| Crystal | Symmetry | Case | Functional | Remark | Result | experimental value |
|---|---|---|---|---|---|---|
| HfZrW2Mo2 | Imm2 | - | PBEsol | - | volume per atom 17.9 Å³/atom | - |
| TaMoS4 | P-6m2 | - | r²SCAN | - | electronic density of states near the Fermi level (within about 0.2 eV) 0.377 states/eV per atom | - |
| LaNbO4 | P-4m2 | - | GW (G0W0 from PBE) | - | calculated lowest direct band-gap energy E_dir 3.032 eV | LaNbO4 (monoclinic fergusonite, C2/c): band gap 4.35 eV (powder, UV-vis diffuse reflectance) |
| ScNbO4 | P-4m2 | at 16 gigapascals | MACE-MPA-0 (machine-learned potential) | without LO-TO splitting | highest optical phonon frequency at Γ 687 cm^-1 | - |
| TaV2NbSi4 | Pmmm | at 4 gigapascals | PBEsol | - | lattice parameter a 3.359 Å; cell parameter along the b axis 4.356 Å; lattice parameter c 7.535 Å; density ρ 7.352 g/cm^3; mean distance to the closest neighbouring atom 2.523 Å; distance from silicon to the closest atom in its first coordination shell 2.520 Å | - |
| SnS | - | sheet, isotropic in-plane strain of +1.5% | r²SCAN | doubtful: it relaxed to a cell whose proportions differ from the given one's by over 8% | lowest zone-centre optic mode frequency (negative when imaginary) 64.53 cm^-1 | - |
| cubic diamond (C) | - | - | PBE | - | volume per atom 5.7 Å³/atom | volume 5.67 Å³/atom (diffraction) |
| IrCo3 | P-6m2 | - | PBE | - | net spin moment 1.26 μB/atom | - |
| HgVAl4Se8 | F-43m | - | PBEsol | - | net spin moment 0.21 μB/atom | - |
| Hf6Co8Pd7Ga8 | R3m | - | PBE | - | net spin moment 0.21 μB/atom | - |
| rock-salt GeC | Fm-3m | - | GFN1-xTB (tight binding) | - | volume per atom 10.6 Å³/atom | - |
| cubic Nb3Sn | - | - | PBEsol | - | electronic density of states near the Fermi level (within about 0.2 eV) 1.444 states/eV per atom | - |
| 1T-SnSe2 | P-3m1 | [1-100] axis strained uniaxially by -1% | HSE06@PBE | - | calculated electronic band gap 0.87 eV | unstrained SnSe2 (P-3m1): band gap 1.05 eV (approximate value) |
| Zr3HfO8 | Pmmm | - | LAK | - | electron effective mass 0.94 m_0 | - |
| Sr2HfSnO6 | I4/m | - | LDA | doubtful | hole eff. mass (directional harmonic avg.) 1.928 m_0 | - |
| SnWO5 | I4mm | - | PBEsol | - | volume per atom 18.7 Å³/atom | - |